Calculated properties

HSE06 run on monoclinic ScAl3O6 (Cm, monoclinic), at the lattice parameters of ScGa3O6 finished: computed energy gap = 5.56 eV
r2SCAN run on B3Al2P3As2 (Imm2) finished: computed energy gap = 0.47 eV
LDA run on tetragonal LuNi2B2Ge (I4/mmm, tetragonal) finished: computed energy gap = 0.00 eV
mBJ run on Ca2HfZrS6 (R3) finished: computed energy gap = 2.32 eV
PBEsol0 run on trigonal InGaAlP3 (P3m1, trigonal) finished: computed energy gap = 2.49 eV
vdW-DF-cx run on dhcp Ag, +1.2% (0001) biaxial strain finished: computed energy gap = 0.00 eV [measured: unstrained Ag (Fm-3m): band gap = 0 eV (a metal, no gap)]
PBE run on trigonal Si2CGe (P3m1, trigonal), +2% equibiaxial strain in (10-10), other strain components zero finished: computed energy gap = 0.00 eV
HSE06@PBE run on Cd6S3SeTe2 (Pmm2) finished: computed energy gap = 1.30 eV
GW (G0W0 from LDA) run on cubic KTaO3 (Pm-3m, cubic) finished: computed energy gap = 3.58 eV [measured: band gap = 3.5 eV (perovskite)]
PBEsol run on LiMg (P4/mmm), on the lattice of LiBi finished: computed energy gap = 0.00 eV
HSE06@PBE run on tetragonal Sr2HfSnO6 (P4/m, tetragonal), +1% (001) biaxial strain finished: computed energy gap = 5.19 eV
HSE06 run on monoclinic Al7GaN4P4 (Pm, monoclinic), +3% shear deformation between [010] and [001] (remark: doubtful: the step to a band edge, which was taken from another method's bands, may not hold here) finished: computed energy gap = 0.35 eV
PBE run on LiNi2Sn (Fm-3m), +2% biaxial strain in the (110) plane finished: computed energy gap = 0.00 eV
PBE run on CdZn4S5 (R3m) finished: computed energy gap = 1.66 eV [measured: CdZn4S5 (alloy, F-43m): band gap = 3.25 eV (film, 190 nm, optical absorption)]
r2SCAN run on monoclinic La5YO9 (Cm, monoclinic), -1.2% (010) biaxial strain finished: computed energy gap = 4.25 eV
WC run on 3C-SiC finished: computed energy gap = 1.27 eV [measured: band gap = 2.39 eV (cubic, 300 K)]
r2SCAN run on C15 MgCu2, external pressure of 5 GPa finished: computed energy gap = 0.00 eV [measured: MgCu2 (Fd-3m) at ambient pressure: band gap = 0 eV (a metal, no gap)]
GLLB-SC run on trigonal ordered Sn0.25Si0.75C (P3m1, trigonal) finished: computed energy gap = 2.10 eV
LDA run on WMoSeS2Te, sheet finished: computed energy gap = 1.41 eV
PBEsol run on tetragonal BaCaTi2O6 (P4/mmm, tetragonal) finished: computed energy gap = 1.82 eV
HSE06@PBE run on BaSrZr2O6 (Pmm2), -3% uniaxial strain along [100], other dimensions held finished: computed energy gap = 5.24 eV
HSE06@PBE run on trigonal GaAlAsSb (P3m1, trigonal), uniaxial strain ε = -1.6% along [0001] finished: computed energy gap = 0.73 eV
HSE06@PBE run on monoclinic Sn2GeSiO8 (Pm, monoclinic), +1.5% (001) biaxial strain finished: computed energy gap = 3.17 eV
GW (G0W0 from LDA) run on hexagonal WS2 (P63/mmc, hexagonal) finished: computed energy gap = 1.36 eV [measured: band gap = 1.3 eV (approximate)]